Ag$_{5}$MgP (space group P4/mmm) / SevenNet-l3i5 (machine-learned potential) / polycrystalline shear modulus in the Voigt-Reuss-Hill approximation: 18.86 GPa / polycrystalline Young's modulus (Hill): 52.42 GPa / C11: 104.1 GPa / C12: 61.55 GPa / C13: 69.49 GPa / C33: 103.3 GPa
V$_{2}$SiAs$_{2}$S$_{2}$ (space group P$\bar{6}$m2) / r2SCAN / formation energy from the elements: -0.16 eV per atom
ordered Cs$_{0.5}$Na$_{0.5}$MgP (space group P4mm) / PBEsol (remark: without LO-TO splitting) / highest-frequency Γ mode without LO–TO splitting: 346 cm^-1
Ir$_{7}$Ti (space group Fm$\bar{3}$m) / r2SCAN / volume per atom: 14.3 Å^3/atom
Ru$_{2}$Ni$_{4}$CoGe$_{4}$ (space group P3m1) / HSE06 / DOS near E$_{F}$ (about ±0.4 eV): 0.477 states/eV per atom
Zn$_{3}$Mg$_{3}$Se$_{4}$Te$_{2}$ (space group P3m1) / TM / conduction-band effective mass: 0.18 m_0
Y6Al2O (space group Fm-3m) / r2SCAN / lowest Γ-point phonon frequency excluding acoustic modes (imaginary reported as negative): 48.76 cm^-1
Ba2ZrSnO6 (space group P4/mmm) / PBEsol (remark: doubtful) / hole eff. mass (directional harmonic avg.): 1.336 m_0
SnSSe, sheet / r2SCAN (remark: doubtful) / CBM depth below vacuum: 5.36 eV
Hg$_{2}$BeSSe$_{2}$ (space group Imm2) / PET-OMAD-S (machine-learned potential) / formation energy from the elements: -0.37 eV per atom
RuTi3Al4 (space group P4/mmm) / HSE06 / formation energy from the elements: -0.49 eV per atom
Y3CoTe (space group P21/m) / PBEsol (remark: without LO-TO splitting) / highest-frequency Γ mode without LO–TO splitting: 209 cm^-1
TeBr3 (space group Cm) / vdW-DF / volume per atom: 38.5 Å^3/atom
IrCo$_{3}$TaTi (space group R3m) / r2SCAN / formation energy from the elements: -0.32 eV per atom
Cu$_{2}$La$_{2}$O$_{5}$ (space group Pbam), biaxially strained by +2.4% in the (001) plane / r2SCAN / lattice parameter along the a axis: 5.568 angstrom / b-axis lattice constant: 10.76 angstrom / cell parameter along the c axis: 3.834 angstrom / theoretical density: 7.015 g cm⁻³ / mean NN distance: 2.047 angstrom / minimum first-shell distance around Cu: 1.918 angstrom; vs measured: Cu2La2O5 (Pbam): a = 5.546, b = 10.472, c = 3.88 Å (296 K, diffraction, on the paper's own axes)
La3YAu4Si4 (space group C2/m) / HSE06 / calculated energy gap: 0.00 eV